Computed values

LuFe2O4 [P1] | r²SCAN+U | cell volume per atom: 12.3 Å3/atom; vs expt.: LuFe2O4 (R-3m): volume = 12.34 Å³/atom (diffraction)
Zr2Co [I4/mcm] | DFT-PBE | net magnetization: 0.00 μB per atom